According to CHGNet 0.3.0 (machine-learned potential), Sr₂PbMnO₆ (P3̄m1) (remark: not the ground state) has an elastic constant C44 of 1.94 GPa, a Poisson's ratio (Hill average) of 0.386, a longitudinal speed of sound in a polycrystal of 3.467 km/s, a transverse speed of sound in a polycrystal of 1.495 km/s and an elastic Debye temperature of 202.5 K.

According to PET-OMat-S (machine-learned potential), Fe₆PtNi₅ (P4/mmm) has an elastic constant C44 of 120.6 GPa.

At the PET-MAD-S 1.6 (machine-learned potential) level, In₂AlNSb₂ (I4̄m2) shows an elastic constant C44 of 34.10 GPa, a Poisson's ratio (Hill average) of 0.328, a Vickers hardness (empirical estimate) of 3.792 GPa, a longitudinal speed of sound in a polycrystal of 4.195 km/s, a transverse speed of sound in a polycrystal of 2.123 km/s and an elastic Debye temperature of 240.6 K.

According to PET-MAD-S 1.6 (machine-learned potential), HfTa₂WC₄ (R3m) has an elastic constant C44 of 205.4 GPa, a Poisson's ratio (Hill average) of 0.261, a longitudinal speed of sound in a polycrystal of 5.671 km/s, a transverse speed of sound in a polycrystal of 3.226 km/s and an elastic Debye temperature of 477.4 K.

At the DFT (LDA) level, Cd₂SeTe (R3m) shows an elastic constant C44 of 13.28 GPa, a Poisson's ratio (Hill average) of 0.360, a longitudinal speed of sound in a polycrystal of 3.454 km/s, a transverse speed of sound in a polycrystal of 1.617 km/s and an elastic Debye temperature of 173.4 K.

According to PET-MAD-S 1.6+D3(BJ) (machine-learned potential), MoSeTe (P6̄m2) has an elastic constant C44 of 13.38 GPa.

According to SevenNet-0 (machine-learned potential), Be₁₂Cr (I4/mmm) has an elastic constant C44 of 52.53 GPa.

According to MACE-MPA-0 (machine-learned potential), Cu₂ZnSnO₄ (P3̄m1) has an elastic constant C44 of 17.07 GPa, a Poisson's ratio (Hill average) of 0.377, a longitudinal speed of sound in a polycrystal of 5.214 km/s, a transverse speed of sound in a polycrystal of 2.317 km/s and an elastic Debye temperature of 325.3 K.

At the MACE-MPA-0 (machine-learned potential) level, BaMn2SbBi (P3m1) shows an elastic constant C44 of 12.08 GPa.

At the DFT-r2SCAN level, wurtzite InSb shows an elastic constant C44 of 17.24 GPa, a Poisson's ratio (Hill average) of 0.280, a Vickers hardness (empirical estimate) of 3.236 GPa, a longitudinal speed of sound in a polycrystal of 3.547 km/s, a transverse speed of sound in a polycrystal of 1.961 km/s and an elastic Debye temperature of 198.4 K. Experiment gives InSb (F-43m) a Knoop hardness of 2.16 GPa, a longitudinal speed of sound of 3.59 km/s (293 K) and a transverse speed of sound of 1.91 km/s (293 K). Experiment gives InSb (sphalerite, F-43m) a Poisson's ratio of 0.27. Experiment gives InSb (zincblende, F-43m) a Debye temperature of 203 K (300 K).

At the PET-MAD-S 1.6+D3(BJ) (machine-learned potential) level, GaN shows an elastic constant C44 of 93.98 GPa, a Poisson's ratio (Hill average) of 0.260, a Vickers hardness (empirical estimate) of 16.60 GPa, a longitudinal speed of sound in a polycrystal of 7.415 km/s, a transverse speed of sound in a polycrystal of 4.221 km/s and an elastic Debye temperature of 623.1 K. In the lab, it shows a C44 of 105 GPa (single crystal, 300 K), a Poisson's ratio of 0.18 (single crystal, 298 K), a microindentation hardness of 10.2 GPa (wurtzite), a longitudinal speed of sound of 7.8 km/s (from the single-crystal elastic constants), a transverse speed of sound of 4.44 km/s (from the single-crystal elastic constants) and a Debye temperature of 600 K (298 K).

According to MACE-MPA-0 (machine-learned potential), Sr4Bi2O (I4/mmm) has an elastic constant C44 of 20.77 GPa, a Poisson's ratio (Hill average) of 0.236, a longitudinal speed of sound in a polycrystal of 3.580 km/s, a transverse speed of sound in a polycrystal of 2.105 km/s and an elastic Debye temperature of 218.8 K.